First-principles data

Calculations on Ti3VGa2N2 [P3m1] with DFT (PBEsol) yield a near-Fermi-level density of states (DOS, window half-width ≈ 0.2 eV) of 0.508 states/eV per atom, a G_H of 121.4 GPa, an E_VRH of 296.9 GPa, an elastic stiffness constant C11 of 330.9 GPa, an elastic stiffness constant C12 of 90.18 GPa and an elastic stiffness constant C13 of 112.7 GPa.
Calculations on Ca6Al2C [C2/m] with hybrid DFT (HSE06) (remark: doubtful: it includes the strain energy of another functional's geometry) yield a ΔE_f of 0.03 eV/atom.
Calculations on CaNi3Al2 [P6/mmm] with PET-OMat-S (machine-learned potential) yield a ΔE_f of -0.49 eV/atom.
Calculations on Y3Rh2Ag [P4/mmm] ((001) biaxial strain, ε = -0.75%) with DFT (PBEsol) yield an E_strained − E_unstrained of 0.986 meV/atom and an average in-plane stress (tensile positive) of -1.113 GPa.
With PET-OMAD-S (machine-learned potential), we obtain for Ba2ZrGeO6 [Fm-3m] a K_0 of 162 GPa.
Calculations on ordered TiZn0.75Hg0.25 [I4/mmm] with DFT (PBEsol) yield an elastic stiffness constant C13 of 106.6 GPa, an elastic stiffness constant C33 of 170.2 GPa, an elastic stiffness constant C44 of 104.0 GPa, a largest atomic spin magnetic moment of 0.258 Bohr magnetons and a Poisson's ratio (Voigt–Reuss–Hill average) of 0.348.
With hybrid DFT (HSE06), we obtain for Ag3CuAl2 [P3m1] a near-Fermi-level density of states (DOS, window half-width ≈ 0.2 eV) of 0.214 states/eV per atom.
Calculations on NaCu3S2 [P-3m1] with DFT-LDA (remark: doubtful: it relaxed to a cell whose proportions differ from the given one's by over 8%) yield an atomic volume of 18.2 Å³/atom.
With DFT (r2SCAN), we obtain for CsRbMg2Bi2 [P4mm] a direction-averaged hole mass m_h (harmonic mean) of 0.436 m_0.
With DFT (r2SCAN), we obtain for K2NaIrH6 [Fm-3m] a lowest ω_opt(Γ) (< 0 if imaginary) of 128.3 cm-1, a mean high-frequency relative permittivity of 3.220, a directionally averaged long-wavelength refractive index of 1.794 and an optical anisotropy Δn (n_e − n_o) of 0.000.
With DFT (PBEsol), we obtain for InAlPAs [Pmm2] ((001) biaxial strain, ε = +3%) a lowest ω_opt(Γ) (< 0 if imaginary) of 81.63 cm-1, a Tr(κ_L)/3 at room temperature of 24.28 W m-1 K-1 and an isotopically pure lattice thermal conductivity κ_pure at room temperature, averaged over x, y and z of 24.34 W m-1 K-1.
Calculations on SrLi2SiSSe3 [Cm] with DFT (PBEsol) (remark: without LO-TO splitting) yield a highest phonon wavenumber at q = 0 (without LO–TO splitting) of 495 cm-1.
With DFT (r2SCAN), we obtain for AgAuAl2Se4 [I-4] an atomic volume of 24.4 Å³/atom.
Calculations on LiZnH3 [R-3c] with DFT (PBEsol) yield an atomic volume of 9.2 Å³/atom.
Calculations on MnGaO3 [P6_3/mmc] (with the lattice vectors of NiGaO3) with CHGNet 0.3.0 (machine-learned potential) yield a lowest ω_opt(Γ) (< 0 if imaginary) of -54.62 cm-1.
Calculations on Ta3Ru [Immm] with optB86b-vdW yield a calculated bandgap of 0.00 eV.
With rev-vdW-DF2, we obtain for ZrNbGe2Sb2 [P4mm] ((001) biaxial strain, ε = -1%) an atomic volume of 20.4 Å³/atom.
Calculations on YZr2N3 [I4/mmm] ((001) biaxial strain, ε = +1%) with DFT (PBEsol) yield a near-Fermi-level density of states (DOS, window half-width ≈ 0.2 eV) of 0.273 states/eV per atom, an E_strained − E_unstrained of 4.128 meV/atom and an average in-plane stress (tensile positive) of 5.168 GPa.
With DFT (r2SCAN), we obtain for ZrRhAg2 [I4/mmm] a lowest ω_opt(Γ) (< 0 if imaginary) of 110.9 cm-1, a ρ_ph(300 K) in the ab plane of 10.60 μΩ-cm, a phonon resistivity ρ_ph parallel to c at room temperature of 29.11 μΩ-cm, an electron-phonon coupling strength λ of 0.231 and an electron mean free path at room temperature of 15.97 nm.
With hybrid DFT (HSE06), we obtain for low cristobalite (SiO2) ((110) biaxial strain, ε = -1%) a calculated E_g (direct) of 7.442 eV, an E_strained − E_unstrained of 0.438 meV/atom and an average in-plane stress (tensile positive) of -0.469 GPa. Measurements on unstrained SiO2 (P42/mnm) find an optical gap of 8.75 eV (single crystal, 290 K, optical absorption threshold).
Calculations on LaAg2HgSi [I4mm] with DFT (PBEsol) yield an atomic volume of 21.2 Å³/atom.
With WC, we obtain for CsCl-type AuMg ((001) biaxial strain, ε = +2.25%) a near-Fermi-level density of states (DOS, window half-width ≈ 0.2 eV) of 0.281 states/eV per atom, a Fermi velocity averaged over the Fermi surface of 13.64 10⁵ m/s, an E_strained − E_unstrained of 4.479 meV/atom and an average in-plane stress (tensile positive) of 2.047 GPa.
With DFT (PBEsol), we obtain for MnIn2S2Se2 [P1] a polycrystalline shear wave velocity of 1.802 km s⁻¹ and an elastic Debye temperature θ_D of 203.3 K.
With mTASK, we obtain for chalcopyrite Ga0.5Al0.5N ((001) biaxial strain, ε = -0.75%) a calculated E_g (direct) of 4.258 eV.